r²SCAN run on Ba3GeO5 [P4/ncc, #130] finished: formation energy = -2.74 eV atom⁻¹
GGA-PBE run on CsNi2Se2 [I4/mmm] finished: formation energy = -0.52 eV atom⁻¹
r²SCAN run on Zn2P2O7 [C2/c, #15] finished: formation energy = -2.18 eV atom⁻¹ [experimental value: formation enthalpy = -2.365 eV/atom (single crystal, 298.15 K)]
r2SCAN+rVV10 run on TaAs [I4_1md, #109] finished: formation energy = -0.66 eV atom⁻¹
r2SCAN+rVV10 run on LiBiO3 [C2/m, #12] finished: formation energy = -1.31 eV atom⁻¹
r2SCAN+U run on BaMnO3 [P4mm] finished: formation energy = -2.40 eV atom⁻¹
r2SCAN+rVV10 run on Ca2MgAs2 [Cmc2_1, #36] finished: formation energy = -1.27 eV atom⁻¹
r2SCAN+rVV10 run on Zn2(BO3)(OH) [P2_1, #4] finished: formation energy = -1.85 eV atom⁻¹ [experimental value: formation enthalpy = -3030 kJ/mol for Zn4B2H2O8, or -1.963 eV/atom (powder, solution calorimetry in hydrochloric acid)]
r²SCAN run on PdPtCu [C2/m, #12] finished: formation energy = -0.12 eV atom⁻¹
r2SCAN+rVV10 run on GdSI [Pmmn, #59] finished: formation energy = -2.03 eV atom⁻¹
r²SCAN run on CeNi4Cu [P-6m2, #187] finished: formation energy = -0.25 eV atom⁻¹
r²SCAN run on PbHgF4 [Fddd] finished: formation energy = -2.09 eV atom⁻¹
r²SCAN run on MgAl2S4 [P21/m] finished: formation energy = -1.34 eV atom⁻¹
r2SCAN+rVV10 run on NaRu2As2 [I4/mmm, #139] finished: formation energy = -0.40 eV atom⁻¹
r²SCAN run on CaAgSi [Pnma, #62] finished: formation energy = -0.39 eV atom⁻¹
r²SCAN run on KLiBi2O6 [R3, #146] finished: formation energy = -1.29 eV atom⁻¹